DFT results

Q: What does r2SCAN give for ilmenite-type ZnTiO3 (R-3) (+2% biaxial strain in the (0001) plane)?
A: The cell volume per atom is 11 Å³/atom.

Q: What does BLYP give for LaGaO3 (lanthanum gallate) (Pm-3m, #221)?
A: The cell volume per atom is 12 Å³/atom.
Experimentally, LaGaO3 (Pnma) has a volume of 11.74 Å³/atom (diffraction).

Task: estimate the optB86b-vdW result for FePt2Ti (I4/mmm, #139).
Answer: cell volume per atom 14 Å³/atom

Task: estimate the HSE12s result for Cu3Au-type Pt3Sn.
Answer: cell volume per atom 16 Å³/atom
In the lab, it shows a volume of 16.00 Å³/atom (diffraction).

Q: What does PET-OMat-S (machine-learned potential) give for MgRhSi2 (P21/m)?
A: The cell volume per atom is 16 Å³/atom.

Task: estimate the PBEsol result for AlCoIr6 (P4/mmm, #123).
Answer: cell volume per atom 14 Å³/atom

Q: What does PBEsol give for RuCoNiSi6 (Imm2)?
A: The cell volume per atom is 13 Å³/atom.

Task: estimate the r2SCAN result for MnAl (manganese aluminum) (P4/mmm, #123) (+1.5% strain applied along the [110] axis).
Answer: cell volume per atom 13 Å³/atom